When AgNiO2 (2H hexagonal, charge-ordered sqrt3 x sqrt3 cell, P6322) is measured, the ordered moment is 1.522 μB (for Ni, 4 K, neutron powder diffraction). With r²SCAN, we obtain for AgNiO2 in Cmcm a D(E) averaged from about 0.4 eV below to about 0.4 eV above E_F of 0.443 states/eV per atom and a maximum local spin moment of 0.978 μ_B.
With DFT-LDA, we obtain for Si₂GeSn in P4̄m2 an atomic volume of 23.6 Å³/atom.